Computed values

YScSi$_2$O$_7$ (space group C2)
functional: GW (G0W0 from PBE)
calculated E$_{gap}$: 7.63 eV

SnTe (space group Fm$\bar{3}$m), constrained to the GeTe lattice
functional: PBEsol+SOC
remark: doubtful
density of states N(E) averaged over approximately E$_F$ ± 0.2 eV: 0.117 states/eV per atom

K2OsBr6 (space group Fm-3m), -2% uniaxial strain along [001]
functional: PBEsol
crystallographic density D$_x$: 4.691 g/cm³
⟨d$_{NN}$⟩: 2.722 Å
minimum first-shell distance around Br: 2.470 Å
largest Br–ligand distance in the first coordination shell: 2.477 Å
mean lateral strain ε$_{lat}$: 0.805 %

high quartz (SiO$_2$), (10$\bar{1}$0) in-plane biaxial strain of -3%
functional: GLLB-SC
remark: doubtful
directional harmonic mean hole mass ⟨1/m$_h$*⟩⁻¹: 3.795 m_e

KFe$_2$P$_2$ (space group I4/mmm)
functional: PBEsol
calculated E$_{gap}$: 0.00 eV

Cu$_2$Cl$_3$ (space group R$\bar{3}$c)
functional: PET-OMAD-S (machine-learned potential)
volume per atom: 17.4 Å^3/atom

PbSiCSn (space group P3m1), constrained to the GeSiCSn lattice
functional: PBEsol
remark: doubtful: the average over energy may be far from the value at the Fermi level itself, and can even change the other way
density of states N(E) averaged over approximately E$_F$ ± 0.2 eV: 0.264 states/eV per atom

Sn$_2$ZnS$_2$Se (space group P3m1)
functional: PBE
directional harmonic mean hole mass ⟨1/m$_h$*⟩⁻¹: 0.885 m_e

ordered Sn$_{1.5}$Ge$_{0.5}$C (space group I$\bar{4}$m2), +2% strain along the [110] axis, no transverse cell relaxation
functional: PBE+D3(BJ)
remark: doubtful
density of states N(E) averaged over approximately E$_F$ ± 0.2 eV: 0.098 states/eV per atom

ilmenite-type MnNiO$_3$, +4.5% uniaxial strain parallel to [1$\bar{1}$00]
functional: PW91
remark: not the ground state
total magnetic moment per atom: 1.00 Bohr magnetons per atom
measured: unstrained MnNiO3 (R-3): saturation moment per atom = 0.088 μB (298 K, room temperature, not ground state)

fcc Al
functional: PBE
density of states N(E) averaged over approximately E$_F$ ± 0.2 eV: 0.387 states/eV per atom
⟨v$_F$⟩: 14.97 10⁵ m/s

Ba3GdInS6 (space group R-3c)
functional: PBE+U
a-axis lattice constant: 12.21 Å
unit cell dimension c: 13.95 Å
measured: a = 12.072, c = 13.816 Å (K4CdCl6 type)

MgSnN$_2$ (space group P$\bar{4}$m2)
functional: PBE
remark: doubtful
ε(0): 11.4

MoB$_2$ (space group P6$_3$/mmc), +4.5% (11$\bar{2}$0) biaxial strain, out-of-plane dimension fixed
functional: PBE
density of states N(E) averaged over approximately E$_F$ ± 0.2 eV: 0.225 states/eV per atom
elastic strain energy: 83.06 meV atom⁻¹
avg. in-plane stress (+ = tension): 28.33 GPa

ordered Hf$_{0.75}$Ti$_{0.25}$O$_2$ (space group P2/m)
functional: revPBE
remark: doubtful: it includes the strain energy of another functional's geometry
formation energy per atom: -3.26 eV per atom

Bi$_2$ScAlO$_6$ (space group R3)
functional: PBEsol
calculated E$_{gap}$: 2.91 eV

Zr$_3$S$_2$Se$_4$ (space group P$\bar{3}$m1), constrained to the Pt$_3$S$_2$Se$_4$ lattice
functional: rev-vdW-DF2
density of states N(E) averaged over approximately E$_F$ ± 0.2 eV: 0.161 states/eV per atom

LuAlO$_3$ (space group R$\bar{3}$)
functional: LDA
electron effective mass: 0.48 m_e

ordered In$_{0.4}$Ga$_{0.6}$N (space group C2), -3% uniaxial strain parallel to [010]
functional: LDA
electron effective mass: 0.08 m_e

MnGeN$_2$ (space group P3m1)
functional: PBE
remark: not the ground state
calculated E$_{gap}$: 0.00 eV
measured: MnGeN2 (Pna21): band gap = 2.5 eV (powder, diffuse reflectance)

RuCoSi$_4$ (space group R$\bar{3}$m), pressurized to 16 GPa
functional: PBEsol
a-axis lattice constant: 3.682 Å
unit cell dimension c: 38.80 Å
crystallographic density D$_x$: 5.957 g/cm³
⟨d$_{NN}$⟩: 2.274 Å
minimum first-shell distance around Ru: 2.364 Å
largest Ru–ligand distance in the first coordination shell: 2.462 Å

Pb2SSe, sheet
functional: PBE0@PBE
calculated minimum vertical band gap: 2.303 eV

NaCl-type BaSe
functional: PBE
volume per atom: 37.0 Å^3/atom
measured: volume = 35.94 Å³/atom (diffraction)

CaCu5 (space group P6/mmm), +1.5% biaxial strain in the (0001) plane, other dimensions held
functional: r²SCAN
⟨d$_{NN}$⟩: 2.568 Å
minimum first-shell distance around Ca: 2.971 Å
largest Ca–ligand distance in the first coordination shell: 3.256 Å

ordered Cd$_{0.25}$Zn$_{0.75}$Se$_{0.5}$Te$_{0.5}$ (space group Pm), (001) in-plane biaxial strain of -1.2%
functional: r²SCAN
largest Te–ligand distance in the first coordination shell: 2.794 Å
strain perpendicular to the (001) plane: 0.925 %

GeSi$_5$ (space group Imm2), +1.2% [100]/[001] shear strain
functional: GLLB-SC
remark: doubtful
electron effective mass: 0.28 m_e

Fe$_4$Co$_3$Ni (space group Cmmm), (001) in-plane biaxial strain of -0.5%
functional: PBEsol
crystallographic density D$_x$: 8.650 g/cm³
⟨d$_{NN}$⟩: 2.414 Å
minimum first-shell distance around Fe: 2.409 Å

LiZn (space group Pm$\bar{3}$m)
functional: PBEsol
elastic modulus C$_{12}$: 38.38 GPa
elastic modulus C$_{13}$: 38.27 GPa
elastic modulus C$_{33}$: 45.21 GPa
elastic modulus C$_{44}$: 52.57 GPa

ordered Hf$_{0.25}$Zr$_{0.5}$Ti$_{0.25}$N (space group Imm2), +1.5% (001) biaxial strain, out-of-plane dimension fixed
functional: PBE
density of states N(E) averaged over approximately E$_F$ ± 0.2 eV: 0.315 states/eV per atom
elastic strain energy: 9.379 meV atom⁻¹
avg. in-plane stress (+ = tension): 8.674 GPa

Na$_2$MgSe$_2$ (space group Ibam), -2.4% uniaxial strain parallel to [001]
functional: PET-OMat-S (machine-learned potential)
volume per atom: 25.8 Å^3/atom

Sr$_2$SnTiO$_6$ (space group P4/mmm)
functional: PBEsol
volume per atom: 12.6 Å^3/atom

WS$_2$ (space group Fd$\bar{3}$m)
functional: PBEsol
density of states N(E) averaged over approximately E$_F$ ± 0.4 eV: 0.466 states/eV per atom
modulus of rigidity (Hill average): 59.45 GPa
E$_{Hill}$: 145.8 GPa
elastic modulus C$_{11}$: 163.3 GPa
elastic modulus C$_{12}$: 51.32 GPa
elastic modulus C$_{44}$: 61.89 GPa
measured: WS2 (P63/mmc): Young's modulus = 302.4 GPa (monolayer)